Calculated properties

[r2SCAN+rVV10] YbTe in Fm-3m: C33 = 121 GPa, C44 = 22.3 GPa, C66 = 22.3 GPa
[PBE+D3] CoSb3 in Im-3: C33 = 202 GPa, C44 = 52.6 GPa, C66 = 52.6 GPa
[LAK] YAB (YAl3(BO3)4) in R32: C33 = 280 GPa, C44 = 77.4 GPa, C66 = 105 GPa; vs experiment: C33 = 270.9 GPa (295 K, ultrasonic pulse-echo), C44 = 74.9 GPa (295 K, ultrasonic pulse-echo)
[DFT-PBE] rock-salt YSb: C33 = 146 GPa, C44 = 23.5 GPa, C66 = 23.5 GPa
[DFT (LDA)] γ-TiAl: C33 = 181 GPa, C44 = 126 GPa, C66 = 37.7 GPa
[BEEF-vdW] Ti3AlC2 in P6_3/mmc: C33 = 297 GPa, C44 = 121 GPa, C66 = 139 GPa
[revPBE+D3] CeOs4P12 in Im-3: C33 = 378 GPa, C44 = 125 GPa, C66 = 125 GPa
[optB86b-vdW] fluorite-type SrCl2 in Fm-3m: C33 = 73.9 GPa, C44 = 9.5 GPa, C66 = 9.5 GPa; vs experiment: C44 = 9.72 GPa
[vdW-DF3-opt2] chalcopyrite AgGaSe2: C33 = 64.1 GPa, C44 = 16.4 GPa, C66 = 25.2 GPa; vs experiment: C33 = 70.7 GPa (inelastic neutron scattering), C44 = 21.2 GPa (inelastic neutron scattering), C66 = 24.7 GPa (inelastic neutron scattering)
[BLYP] Na in Im-3m: C33 = 8.0 GPa, C44 = 5.6 GPa, C66 = 5.6 GPa; vs experiment: C44 = 4.34 GPa (bcc, single crystal, 299 K)
[DFT-PBE] matlockite-type SrClF: C33 = 64.1 GPa, C44 = 23.8 GPa, C66 = 25.6 GPa; vs experiment: C33 = 76.8 GPa (ultrasonic and Brillouin scattering), C44 = 28.7 GPa (ultrasonic and Brillouin scattering), C66 = 31.5 GPa (ultrasonic and Brillouin scattering)
[PBE0] HgTe in F-43m: C33 = 53.6 GPa, C44 = 22.5 GPa, C66 = 22.5 GPa; vs experiment: C44 = 21.2 GPa (cubic)